compound; space group; method; remark; ΔHf [eV atom⁻¹]; experimental value
ordered In₀.₂₅Ga₀.₇₅Se₀.₅S₀.₅; #156; PBE+D3; doubtful: it includes the strain energy of another functional's geometry; -0.61; -
ordered Al₀.₂₅Ga₀.₇₅Te₀.₅Se₀.₂₅S₀.₂₅; #156; r2SCAN+rVV10; doubtful: it includes the strain energy of another functional's geometry; -0.53; -
CuAlHf2O6; R3; BLYP; -; -2.91; -
AuAlS₃; #9; PBEsol; -; -0.44; -
Sn2GeSiO8; P-1; r2SCAN+D3(BJ); -; -2.10; -
MoP (molybdenum phosphide); #194; PBEsol; -; -0.74; -
zinc-blende boron phosphide; #216; r2SCAN+D3(BJ); doubtful: it includes the strain energy of another functional's geometry; -0.52; formation enthalpy = -115 kJ/mol, or -0.598 eV per atom (give or take 0.024, from β-rhombohedral boron and white phosphorus, at 298 K, by fluorine combustion calorimetry)
ordered AlP₀.₅As₀.₂₅Sb₀.₂₅; #25; r²SCAN; doubtful: it includes the strain energy of another functional's geometry; -0.54; -